formula & space group & method & remark & formation energy per atom [eV/atom] & experiment \\
\hline
LiCd₂AlSe₄ & I4̄, no. 82 & PBEsol & - & -0.81 & - \\
Mn2Ag5Ga & Pbam & r2SCAN+rVV10 & not the ground state & 0.03 & - \\
LaScWO₆ & P312, no. 149 & PBEsol & - & -3.07 & - \\
InNbBr₅ & Imma, no. 74 & vdW-DF-cx & doubtful: it includes the strain energy of another functional's geometry & -1.04 & - \\
ordered Hf₀.₅Ti₀.₅As₀.₅P₀.₅ & P6₃mc, no. 186 & PET-MAD-S 1.6 (machine-learned potential) & - & -1.30 & - \\
Au₃TaSe₄ & Imm2, no. 44 & PET-OMat-S (machine-learned potential) & doubtful: it relaxed to a cell whose proportions differ from the given one's by over 8% & -0.24 & - \\
Zn₂In₂GaGe & P1, no. 1 & HSE06 & - & 0.10 & - \\
NiCu₄Al₂ & I4mm, no. 107 & MACE-MPA-0 (machine-learned potential) & - & -0.05 & - \\
TaP & P63/mmc & PBEsol & - & -0.38 & - \\
UCu₂As₂ & P3̄m1, no. 164 & r2SCAN & - & -0.58 & - \\
NiCo₂CuAl₄ & R3̄m, no. 166 & LAK & doubtful: it includes the strain energy of another functional's geometry & -0.36 & - \\
Sr4Zr3O10 & I4/mmm & HSE06 & - & -3.36 & - \\
Ni₄GeS₄Se & R3m, no. 160 & PBEsol & - & -0.26 & - \\
In₂Hf₂O₇ & C2/m, no. 12 & LAK & doubtful: it includes the strain energy of another functional's geometry & -2.93 & - \\
Ca₂MgRh₂ & Immm, no. 71 & r2SCAN & - & -0.42 & - \\
YOs2 & Fd-3m & r2SCAN & - & -0.32 & YOs2 (P63/mmc): formation enthalpy -74.4 kJ/mol (powder, direct synthesis calorimetry at 1473 K) \\
Pu₂Ni & P6̄2m, no. 189 & PBEsol & not the ground state & -0.18 & - \\
Hf4B3C & Pm-3m & MS2 & doubtful: it includes the strain energy of another functional's geometry & -0.50 & - \\
In₄Ga₂P₃As₃ & P3m1, no. 156 & r2SCAN & - & -0.38 & - \\
Y₃Te₂S₂ & C2/m, no. 12 & PET-MAD-S 1.6 (machine-learned potential) & - & -2.03 & - \\
FrRb₂VTe₄ & I4̄2m, no. 121 & r2SCAN & - & -0.90 & - \\
anti-K2NiF4-type Ca₄As₂O & - & PBEsol & - & -1.76 & - \\
CdPb₂O₂Cl₂ & C2/m, no. 12 & r2SCAN+rVV10 & - & -1.44 & - \\
ordered Cs₀.₇₅Na₀.₂₅S & Immm, no. 71 & AM05 & doubtful: it includes the strain energy of another functional's geometry & -0.85 & - \\
ordered Hf₀.₂₅Zr₀.₂₅Ti₀.₅O₂ & P422, no. 89 & SevenNet-l3i5 (machine-learned potential) & - & -3.20 & - \\
LuIrFeB₂ & I4̄m2, no. 119 & HSE06 & - & -0.37 & - \\
U₂NBiS₂ & P4̄m2, no. 115 & rVV10 & - & -0.75 & - \\
ScAgZn₄ & P6₃mc, no. 186 & r2SCAN+SOC & - & -0.22 & - \\
HfTiCo2B6 & C2/m & MACE-MPA-0 (machine-learned potential) & - & -0.71 & - \\
Hf₂NbSnS₈ & P2/m, no. 10 & rVV10 & - & -1.22 & - \\
Sr₄PbS₅ & I4/mmm, no. 139 & PBEsol & - & -1.87 & - \\
CoNiCu₂ & P6̄m2, no. 187 & r2SCAN & doubtful: it includes the strain energy of another functional's geometry & 0.09 & - \\